DFT results

Q: What does DFT-r2SCAN give for yttrium monoselenide (YSe) in No. 194?
A: The volume is 24 Å³/atom.
Measurements on YSe (Fm-3m) find a volume of 23.76 Å³/atom (diffraction).

Q: What does DFT-r2SCAN give for La2Cu2In in No. 127?
A: The volume is 24 Å³/atom.
As measured, it has a volume of 24.39 Å³/atom (diffraction).

Q: What does DFT-r2SCAN give for CoIr5 in No. 38?
A: The mean Bader basin volume (Co) is 9.6 Å³ and the mean Bader basin volume (Ir) is 14.6 Å³.

Task: estimate the DFT-r2SCAN result for Ta2V in No. 63.
Answer: colour CIELAB (L*) 83, colour CIELAB (a*) -2, colour CIELAB (b*) 0.00 and colour CIELAB (C*) 2

Task: estimate the DFT-r2SCAN result for MnRu2Ir5 in No. 139.
Answer: quadrupole coupling size (Ru) 10.2 MHz and highest NQR line (Ru) 3.07 MHz

Task: estimate the DFT-r2SCAN result for ScNi8 in No. 139.
Answer: interband ε2 (0.5 eV) 88, interband ε2 (0.75 eV) 55, interband ε2 (1 eV) 44, interband ε2 (1.25 eV) 35, interband ε2 (1.5 eV) 33 and interband ε2 (2 eV) 23

Task: estimate the DFT-r2SCAN result for Ta2Nb3Mo4 in P-3m1.
Answer: electrons per atom (filled shells, Ta 5d) 3.8, band centre from the Fermi level (filled shells, Ta 5d) -2.04 eV, electrons per atom (filled shells, Nb 4d) 4.2, band centre from the Fermi level (filled shells, Nb 4d) -2.00 eV, electrons per atom (filled shells, Mo 4d) 5.3 and band centre from the Fermi level (filled shells, Mo 4d) -1.97 eV

Q: What does DFT-r2SCAN give for Mn2TaGe in No. 139?
A: The absorption of a small sphere in water (400 to 700 nm) is 13 μm²/μm³ and the absorption of a small sphere in water (700 to 1350 nm) is 3.5 μm²/μm³.